Calculated properties

[HSE06] Li3Tl2Br5 (C2/m, No. 12), +0.5% (001) biaxial strain: theoretical E_gap = 3.98 eV
[TASK] Ir2In2B (Immm, No. 71): theoretical E_gap = 0.00 eV
[r2SCAN+D3(BJ)-ATM] CdHgS2 (R3m, No. 160), under 4.5 GPa pressure: theoretical E_gap = 0.56 eV
[HSE06] MnW2Co3Pt3Ni3 (P-1, No. 2): theoretical E_gap = 0.00 eV
[HSE06] BaSrAsI (R3m, No. 160), using the BaSrSbI cell parameters: theoretical E_gap = 2.26 eV
[r2SCAN] LiNbO3-type ZnSnO3 (R3c), +4.5% uniaxial strain along [1-100], other dimensions held: theoretical E_gap = 1.63 eV [experiment: unstrained ZnSnO3 (R3c): band gap = 3.4 eV]
[CAM-B3LYP] CaPdO3 (Cmcm): theoretical E_gap = 5.65 eV
[HSE06] MgTe (R3m, No. 160), under 1 GPa pressure: theoretical E_gap = 3.41 eV [experiment: MgTe (F-43m) at ambient pressure: band gap = 3.5 eV (quoted in the Experimental column of Table 1)]
[r2SCAN] SnCSi (Imm2), +1.2% biaxial strain in the (001) plane: theoretical E_gap = 0.00 eV
[HSE06] SrSnWO6 (P312, No. 149): theoretical E_gap = 4.08 eV
[PBEsol] In4Al2P3As3 (P3m1, No. 156), under 4 GPa pressure: theoretical E_gap = 0.81 eV
[r2SCAN] Ta2VC3 (P4/mmm): theoretical E_gap = 0.00 eV